Task: estimate the DFT (LDA) result for MgZrPd₂ (Fm-3m).
Answer: ΔEf -0.7 eV/atom

Q: What does DFT-r2SCAN give for ZrTiMn2Cu8Ga4 (I4/mmm)?
A: The ΔEf is -0.2 eV/atom.

As measured, Ni2CuAl (alloy, Pm-3m) has a formation enthalpy of -155.6 kJ/mol (high-temperature direct reaction calorimetry).
Task: estimate the RPA@PBEsol result for Ni₂CuAl (P4/mmm) (remark: doubtful: it includes the strain energy of another functional's geometry).
Answer: ΔEf -0.4 eV/atom

Q: What does DFT-PBEsol give for NaLi₂Ba₃SbBi₂ (Cm)?
A: The ΔEf is -0.8 eV/atom.

Q: What does mBEEF give for Fe₂PtCoNi₄ (P4/mmm) (remark: doubtful: it includes the strain energy of another functional's geometry)?
A: The ΔEf is -0.2 eV/atom.

Q: What does MACE-MPA-0 (machine-learned potential) give for BaYPt4 (F-43m)?
A: The ΔEf is -0.8 eV/atom.

Q: What does DFT-PBEsol give for Hf₃FeCo₂ (P-3m1)?
A: The ΔEf is -0.4 eV/atom.

Task: estimate the DFT-HSE06 result for ZrFeCoGa (F-43m) (remark: doubtful: it includes the strain energy of another functional's geometry).
Answer: ΔEf -0.1 eV/atom